Computed values

- full-Heusler MnCo$_2$Si: LAK (remark: doubtful: it includes the strain energy of another functional's geometry) formation energy -0.35 eV per atom; vs lab value: formation enthalpy = -169.6 kJ/mol (powder, 298 K, high-temperature direct synthesis calorimetry)
- FeCoPtNi in #47, (001) biaxial strain, ε = -0.75%: GGA-PBE magnetic moment 1.42 μB per atom; vs lab value: unstrained Fe0.25Co0.25Ni0.25Pt0.25 (alloy, Fm-3m): saturation moment per atom = 1.456 μB (50 K, isothermal magnetization curve)
- Zn$_4$SnSiO$_8$ in #82: GGA-PBEsol formation energy -1.72 eV per atom
- SrPbSn$_2$O$_6$ in #25: r²SCAN (remark: doubtful: it includes the strain energy of another functional's geometry) formation energy -2.03 eV per atom
- K3AgCr2O8 in P-3m1: r²SCAN (remark: doubtful) electron effective mass 2.70 electron masses
- boron nitride, nanosheet, in-plane strain: -1.5%, biaxial: HSE06@PBE ionization energy 6.56 eV
- YSc$_2$Al$_2$N$_5$ in #160: r²SCAN electron effective mass 0.33 electron masses
- WMo$_3$S$_6$Se$_2$ in #8, (100) biaxial strain, ε = +4.5%: PBE+D3(BJ) energy relative to the unstrained cell 54.86 meV/atom, mean in-plane stress, positive in tension 10.31 GPa